Simulation summary

Cd_Al in ordered Sc0.5Al0.5N (space group P3m1, no. 156) (11.1% Cd-doped) was studied in DFT-PBE, where its unit-cell edge length a equals 3.390 Å, its unit-cell parameter c equals 5.164 Å, its average bond length at the dopant site (4 nearest neighbors) equals 2.280 Å and its ΔV/V (per-atom volumes) equals 2.129 %.
Within DFT (LDA), a neutral Se vacancy (site 1 of 3) in Hf2ZrSe6 (space group P-3m1) (36-atom cell) (remark: doubtful: the moment doesn't fit the electron count, so bands are partly filled on this k-mesh) is found to have a total spin moment ms of the cell of 1.203 μB and a maximum atom-resolved spin moment of 0.103 μB.
Within DFT-PBEsol, lutetium orthoniobate (LuNbO4) (space group P2_1, no. 4) is found to have a calculated electronic band gap of 2.7 eV.
Within DFT (LDA), a two-dimensional crystal of GeSb2Se4 (space group R3m, no. 160) (1 monolayer) (remark: doubtful) is found to have a conduction band minimum below the vacuum level of 4.9 eV.
Experimentally, CrBr3 (R-3) has a volume of 25.74 Å³/atom (diffraction). rhombohedral chromic bromide was studied in DFT (LDA), where its volume per atom equals 24 A^3/atom.
When NbTe4 (P4/mcc) is measured, the volume is 28.88 Å³/atom (diffraction). Within DFT-PBE, niobium tetratelluride (NbTe4) (space group P4/mcc, no. 124) is found to have a volume per atom of 30 A^3/atom.
the ordered MgSn0.5Si0.5N2 (100) surface (space group I-4, no. 82) (4.7 Å thick layer) was studied in PBE+D3, where its E_vac − E_VBM equals 4.4 eV.
Within DFT-PBE, the FeCoB2 (010) surface (space group Amm2, no. 38) (7.2 Å thick layer) is found to have a mean NN distance of 1.935 Å, a height difference between the highest and lowest nuclei in the film of 5.652 Å and a smallest interatomic separation of 1.771 Å.
Experiment gives Sc2O3 (Ia-3) a formation enthalpy of -1909.9 kJ/mol, or -3.959 eV/atom (298 K). Sc2O3 (space group P-3m1) was studied in DFT-PBE (remark: doubtful: it includes the strain energy of another functional's geometry), where its formation energy from the elements equals -3.5 eV atom⁻¹.
the PtCu3 (010) surface (space group C2/m, no. 12) (5.4 Å thick layer) was studied in r2SCAN+rVV10, where its mean density of states in a window of roughly ±0.2 eV centred on EF equals 0.338 states/eV per atom.
Within DFT (LDA), a two-dimensional crystal of epsilon-indium(II) selenide (space group P-6m2, no. 187) (3 monolayers) is found to have a cleaving energy of 0.2 J m-2.
In experiments on Ag3PO4 (P-43n), the formation enthalpy is -990 kJ/mol (cubic, 298 K). Within MACE-MPA-0 (machine-learned potential), Ag3PO4 (space group P-43n) is found to have a formation energy from the elements of -1.2 eV atom⁻¹.
Neutral V_Ga in ordered Ga0.5Al0.5P (space group R3m, no. 160) (28-atom cell, chemical potentials of the pure elements) was studied in MACE-MPA-0+D3(BJ) (machine-learned potential), where its formation energy equals 3.0 eV.
the Al2GaNP2 (11-20) surface (space group P3m1, no. 156) (7.3 Å thick layer) was studied in DFT-PBEsol, where its surface energy γ equals 0.6 J m-2.
Neutral V_Mg in Li2MgPb (space group P6_3/mmc, no. 194) (supercell of 24 atoms) was studied in DFT-r2SCAN (remark: doubtful: the moment doesn't fit the electron count, so bands are partly filled on this k-mesh), where its total spin moment ms of the cell equals 1.188 μB and its maximum atom-resolved spin moment equals 0.091 μB.
Within WC, neutral V_Sn in ordered HfSn0.5Si0.5O4 (space group I-4m2, no. 119) (48-atom cell, chemical potentials of the pure elements) (remark: doubtful: it includes the strain energy of another functional's geometry) is found to have a formation energy of 9.3 eV.
Within DFT-PBEsol, ordered RbAuI0.5Br2.5 (space group P1, no. 1) is found to have a directionally averaged hole effective mass (harmonic mean) of 0.224 m₀, a G_VRH of 4.95 GPa, an E_VRH of 13.35 GPa, a maximum phonon frequency at Γ (simulation cell) of 235.5 1/cm, a mixing energy relative to RbAuI3 and RbAuBr3 in the C2/m structure of -1.116 meV/atom and a Poisson's ratio from the Hill-averaged bulk and shear moduli of 0.349.
Within DFT-PBE, the MoRuAl4 (100) surface (space group Cmmm, no. 65) (6.8 Å thick layer) is found to have a surface energy γ of 1.5 J m-2.
A (110) slab of indium monoarsenide (InAs) (ca. 11 Å thick, outermost arsenic exchanged for antimony) was studied in DFT-HSE06, where its calculated minimum direct energy gap equals 1.047 eV.
the WTiSi2 (010) surface (space group P-6m2, no. 187) (7.4 Å thick layer) was studied in DFT-PBE, where its work function φ equals 3.9 eV.
Cu4ZrPd3 (space group Im-3m, no. 229) was studied in DFT-r2SCAN (remark: doubtful: it includes the strain energy of another functional's geometry), where its mixing energy relative to CuZr and CuPd in the Pm-3m structure equals -34.25 meV/atom.
As measured, Si (P63/mmc) has a band gap of 1.2 eV (4-layer polytype, optical transmission). lonsdaleite elemental silicon was studied in HSE06@PBE, where its calculated electronic band gap equals 1.0 eV.
Measurements on ZrMo2 (Fd-3m) find a = 7.53 Å (MgCu2 type, 68 wt% Mo alloy annealed at 1350 C for 150 h). C15 ZrMo2 was studied in DFT-PBE, where its unit-cell edge length a equals 7.611 Å.
Within DFT-PBEsol, TaWO4 (space group Cmmm, no. 65) is found to have a unit-cell edge length a of 7.005 Å, a b of 7.048 Å and a unit-cell parameter c of 2.760 Å.
Neutral V_Au in gold (Au) (space group I4/mmm, no. 139) (27-atom supercell at +1.6% (001) epitaxial strain) was studied in DFT-PBEsol, where its average outward relaxation of the first-neighbor shell around the defect equals -0.050 Å and its maximum atomic displacement in the host lattice equals 0.062 Å.
the ScTaRu2 (110) surface (space group Fm-3m, no. 225) (6.7 Å thick layer) was studied in PET-MAD-S 1.6 (machine-learned potential), where its surface energy γ equals 2.6 J m-2.
Al_Si in α-quartz silicon(IV) oxide (1 in every 9 substituted) was studied in PBE+D3, where its total spin moment ms of the cell equals 1 μB and its maximum atom-resolved spin moment equals 0.224 μB.
Neutral V_Al in ordered Ga1.5Al0.5O3 (space group Cm, no. 8) (40-atom cell, chemical potentials of the pure elements) was studied in BLYP+D3 (remark: doubtful: it includes the strain energy of another functional's geometry), where its formation energy equals 12.6 eV.
tetrataenite (FeNi) was studied in SevenNet-0 (machine-learned potential) (remark: doubtful: the cell and its end members may not have kept one structure), where its ΔH_mix from the Fm-3m end members Ni and Fe equals -63.52 meV/atom.
Experiment gives AlAs (F-43m) an ionisation energy of 6 eV. Within DFT-PBEsol, the wurtzite aluminium arsenide (10-10) surface (10.4 Å thick layer) is found to have an E_vac − E_VBM of 5.4 eV.
Within DFT-r2SCAN, the TaSiC2 (11-20) surface (space group R3m, no. 160) (8.0 Å thick layer) is found to have a mean density of states in a window of roughly ±0.2 eV centred on EF of 0.208 states/eV per atom.
the WMo2 (001) surface (space group Fmmm, no. 69) (19.9 Å thick layer) was studied in PET-OMat-S (machine-learned potential), where its surface energy γ equals 2.8 J m-2.